DFT results

Compound	Space group	System	experiment	Method	Remark	Result
TiFe2Ge	Fm-3m	on the lattice of HfFe2Ge	-	r²SCAN+SOC	doubtful: the run may have ended in a false, metastable or unconverged electronic or spin state	highest spin moment of any atom 2.231 Bohr magnetons; maximum absolute local orbital moment 0.085 Bohr magnetons
uranium antimonide USb2	Pa-3	-	USb2 (P4/nmm): ordered moment 1.9 μB (single crystal, for U, elastic neutron scattering)	DFT-r2SCAN	-	highest spin moment of any atom 2.354 Bohr magnetons; relative energy vs. the Pnma polymorph 404.4 meV/atom
vanadium tin platinum sulfide VSn2Pt2S10	P-3m1	-	-	rev-vdW-DF2	-	highest spin moment of any atom 1.179 Bohr magnetons
VS3	Cmcm	on the lattice of NbS3	-	r²SCAN+D3(BJ)	-	highest spin moment of any atom 1.176 Bohr magnetons; DOS within ~0.2 eV of EF 0.093 states/eV per atom; spin polarization near the Fermi level 99.83 %
W2RuCo3	R-3m	-	-	DFT-r2SCAN	doubtful: two programs disagree under PBEsol	highest spin moment of any atom 1.646 Bohr magnetons
manganese cobalt silicide Mn2CoSi3	Cmmm	+3% uniaxial deformation along [100]	-	DFT-r2SCAN	-	highest spin moment of any atom 2.239 Bohr magnetons; applied uniaxial stress (σ > 0 for tension) 7.364 GPa
gadolinium lithium sulfide GdLiS2	R-3m	-	-	PBEsol+U+SOC	-	highest spin moment of any atom 6.827 Bohr magnetons; maximum absolute local orbital moment 0.007 Bohr magnetons
potassium uranium copper selenide KUCuSe3	Cmcm	-	-	DFT-HSE06	-	highest spin moment of any atom 1.939 Bohr magnetons